Simulation summary

With DFT (PBE), we obtain for ZrSnSe4 (space group P-4m2) a cell volume per atom of 25.7 A^3/atom.
Calculations on In2NAs (space group P3m1) with PET-MAD-S 1.6 (machine-learned potential) yield a cell volume per atom of 21.3 A^3/atom.
Calculations on rutile VO2 (ε_[001] = -1.5%, uniaxial) with DFT (PBEsol) yield a cell volume per atom of 9.6 A^3/atom. As measured, unstrained VO2 (P42/mnm) has a volume of 9.77 Å³/atom (diffraction).
With PET-OMat-S (machine-learned potential), we obtain for TiWSi4 (space group Amm2) a cell volume per atom of 14.2 A^3/atom.
With DFT (PBEsol), we obtain for TaVO5 (space group Pnma) a cell volume per atom of 16.5 A^3/atom. In experiments on it, the volume is 16.19 Å³/atom (diffraction).
Calculations on GaAl2BSb4 (space group Pmm2) with DFT-LDA yield a cell volume per atom of 25.3 A^3/atom.
Calculations on GaAlSe3 (space group R32) with MACE-MPA-0+D3(BJ) (machine-learned potential) yield a cell volume per atom of 20.7 A^3/atom.
With PET-OMat-S (machine-learned potential), we obtain for NaSr2SiI (space group P4mm) (-1% uniaxial strain along [001]) a cell volume per atom of 43.6 A^3/atom.